HgZnTe2 (R3m) by DFT-PBE -> density 6.533 g/cc, average nearest-neighbor distance 2.733 Å
Mn2Ta2O7 (Fd-3m), +0.8% isotropic strain within the (001) plane by DFT-PBE (remark: not the ground state) -> density 6.935 g/cc, average nearest-neighbor distance 2.051 Å, shortest Mn–neighbor distance in the first coordination shell 2.247 Å, longest Mn–neighbour distance in the first coordination sphere 2.247 Å, ε_zz (z normal to the (001) plane) -0.535 %
wurtzite cadmium(II) oxide by DFT-PBEsol -> density 6.573 g/cc, average nearest-neighbor distance 2.189 Å, lattice parameter a 3.635 Å, unit-cell edge length c 5.670 Å, average Cd-site bond length (4 nearest neighbors) 2.195 Å [expt.: CdO (monteponite, Fm-3m): density = 8.2386 g/cm³ (X-ray)]
CuGaBSe4 (I-4) by DFT-PBE -> density 5.190 g/cc, average nearest-neighbor distance 2.192 Å, lattice parameter a 5.103 Å, unit-cell edge length c 11.30 Å, average Se-site bond length (3 nearest neighbors) 2.323 Å
GaAl3Se4 (I-42m) by DFT-PBEsol -> density 4.414 g/cc, average nearest-neighbor distance 2.567 Å, lattice parameter a 7.613 Å, unit-cell edge length c 6.056 Å, average Se-site bond length (2 nearest neighbors) 2.419 Å
simple cubic arsenic by PBE+D3(BJ) -> density 6.384 g/cc, average nearest-neighbor distance 2.691 Å, lattice parameter a 2.691 Å, shortest As nearest-neighbor distance 2.691 Å [expt.: As (gray, R-3m): density = 5.78 g/cm³ (298 K)]
W3Ni (Pm-3m) by DFT-PBE -> density 17.02 g/cc, average nearest-neighbor distance 2.761 Å, lattice parameter a 3.905 Å, average W-site bond length (12 nearest neighbors) 2.761 Å
CsCl-type RhMg (Pm-3m) by DFT-PBEsol -> density 7.202 g/cc, average nearest-neighbor distance 2.671 Å, lattice parameter a 3.084 Å, average Mg-site bond length (8 nearest neighbors) 2.671 Å [expt.: a = 3.099 Å (diffraction)]
zirconium oxysulfide (P213) by DFT-PBEsol -> density 5.049 g/cc, average nearest-neighbor distance 2.242 Å, lattice parameter a 5.680 Å, average Zr-site bond length (3 nearest neighbors) 2.073 Å [expt.: density = 4.87 g/cm³ (cubic), a = 5.696 Å]
HfZrCrN3 (I4mm) by DFT-PBEsol -> density 9.285 g/cc, average nearest-neighbor distance 2.111 Å, lattice parameter a 3.144 Å, unit-cell edge length c 13.16 Å, average Cr-site bond length (6 nearest neighbors) 2.200 Å
Nb3ZrN4 (Pm-3m) by DFT-PBE -> density 7.959 g/cc, average nearest-neighbor distance 2.231 Å, lattice parameter a 4.463 Å, average Zr-site bond length (6 nearest neighbors) 2.231 Å
LiCaHgAl (F-43m) by DFT-PBEsol -> density 5.837 g/cc, average nearest-neighbor distance 2.938 Å, lattice parameter a 6.786 Å, average Hg-site bond length (8 nearest neighbors) 2.938 Å
TiMoSi4 (F222) by DFT-PBE -> density 5.115 g/cc, average nearest-neighbor distance 2.518 Å, lattice parameter a 4.690 Å, lattice constant b 8.281 Å, unit-cell edge length c 8.566 Å, average Mo-site bond length (10 nearest neighbors) 2.669 Å
1T-WTe2 (P-3m1) by rVV10 -> density 9.074 g/cc, average nearest-neighbor distance 2.780 Å, lattice parameter a 3.591 Å, unit-cell edge length c 7.194 Å, shortest W nearest-neighbor distance 2.780 Å [expt.: WTe2 (orthorhombic, Pmn21): density = 9.43 g/cm³ (298 K)]
BiFeS3 (R3m) by DFT-PBEsol -> density 6.061 g/cc, average nearest-neighbor distance 2.324 Å, lattice parameter a 6.481 Å, unit-cell edge length c 8.155 Å, average S-site bond length (2 nearest neighbors) 2.324 Å
TiVSi4 (Amm2) by DFT-PBE -> density 4.262 g/cc, average nearest-neighbor distance 2.484 Å, lattice parameter a 3.569 Å, lattice constant b 3.485 Å, unit-cell edge length c 13.23 Å, average V-site bond length (10 nearest neighbors) 2.610 Å
YAlBN3 (P-3m1) by rVV10 -> density 3.311 g/cc, average nearest-neighbor distance 1.868 Å, lattice parameter a 3.077 Å, unit-cell edge length c 20.64 Å, average Y-site bond length (3 nearest neighbors) 2.052 Å
GST124 (I-4m2) by DFT-PBE -> density 6.091 g/cc, average nearest-neighbor distance 3.021 Å, lattice parameter a 6.101 Å, unit-cell edge length c 12.11 Å, mean first-shell distance ⟨R⟩ for the Te site 3.049 Å [expt.: GeSb2Te4 (stable, layered, R-3m): density = 6.467 g/cm³ (calculated from lattice parameters)]
NbSSe (P-6m2), ordered P-6m2 structure with 5% unlike-atom pairs by PBE+D3(BJ) -> density 5.843 g/cc, average nearest-neighbor distance 2.516 Å, lattice parameter a 3.360 Å, unit-cell edge length c 23.71 Å
Ba2CaTi3O9 (P-3m1) by DFT (r2SCAN) -> density 5.414 g/cc, average nearest-neighbor distance 2.133 Å, lattice parameter a 5.590 Å, unit-cell edge length c 6.826 Å, average Ca-site bond length (12 nearest neighbors) 2.770 Å
As2STe2 (Cm) by r2SCAN+D3(BJ) -> density 5.395 g/cc, average nearest-neighbor distance 2.517 Å, lattice parameter a 13.94 Å, lattice constant b 3.874 Å, unit-cell edge length c 10.01 Å, conventional unit cell angle β 95.62 deg
Si3Ge7 (R3m) by DFT-PBEsol -> density 4.507 g/cc, average nearest-neighbor distance 2.407 Å, lattice parameter a 3.954 Å, unit-cell edge length c 48.40 Å, average Si-site bond length (4 nearest neighbors) 2.409 Å
ZnInAl (P4mm) by DFT-PBEsol -> density 5.780 g/cc, average nearest-neighbor distance 2.687 Å, lattice parameter a 3.103 Å, unit-cell edge length c 6.181 Å, average In-site bond length (9 nearest neighbors) 2.983 Å
SbOBr3 (C2/m) by r2SCAN+D3(BJ) -> density 4.970 g/cc, average nearest-neighbor distance 2.397 Å, lattice parameter a 15.70 Å, lattice constant b 3.823 Å, unit-cell edge length c 9.483 Å, conventional unit cell angle β 117.6 deg
MoNbN2 (P-6m2) by DFT-PBE -> density 8.677 g/cc, average nearest-neighbor distance 2.183 Å, lattice parameter a 2.955 Å, unit-cell edge length c 5.490 Å, average Mo-site bond length (6 nearest neighbors) 2.176 Å
Na4SrSe2I2 (P4/mmm) by DFT-PBEsol -> density 3.130 g/cc, average nearest-neighbor distance 2.919 Å, lattice parameter a 5.170 Å, unit-cell edge length c 11.74 Å, average Na-site bond length (2 nearest neighbors) 2.731 Å
Au2ZnHfS4 (I-42m) by DFT (r2SCAN) -> density 7.119 g/cc, average nearest-neighbor distance 2.395 Å, lattice parameter a 5.644 Å, unit-cell edge length c 11.22 Å, average Hf-site bond length (4 nearest neighbors) 2.415 Å
Rb4TiPtH12 (P-3m1) by DFT-PBEsol -> density 3.566 g/cc, average nearest-neighbor distance 2.005 Å, lattice parameter a 5.804 Å, unit-cell edge length c 9.529 Å, mean first-shell distance ⟨R⟩ for the H site 1.736 Å
NiPd (R-3m) by DFT-PBE -> density 10.28 g/cc, average nearest-neighbor distance 2.536 Å, lattice parameter a 2.689 Å, unit-cell edge length c 25.55 Å, average Ni-site bond length (12 nearest neighbors) 2.613 Å
TaSbSe5 (P2/m) by DFT-PBEsol -> density 6.062 g/cc, average nearest-neighbor distance 2.559 Å, lattice parameter a 8.306 Å, lattice constant b 4.539 Å, unit-cell edge length c 10.14 Å, conventional unit cell angle β 90.06 deg
Sc4YN5 (R-3m) by DFT (LDA) -> density 4.887 g/cc, average nearest-neighbor distance 2.248 Å, lattice parameter a 3.193 Å, unit-cell edge length c 39.12 Å, average Y-site bond length (6 nearest neighbors) 2.340 Å
WMoN2 (Pmma) by DFT-PBEsol (remark: doubtful: the cells may differ in a second way, such as a distortion that only some of them made, so their differences needn't come from the stated change) -> density 12.96 g/cc, average nearest-neighbor distance 2.158 Å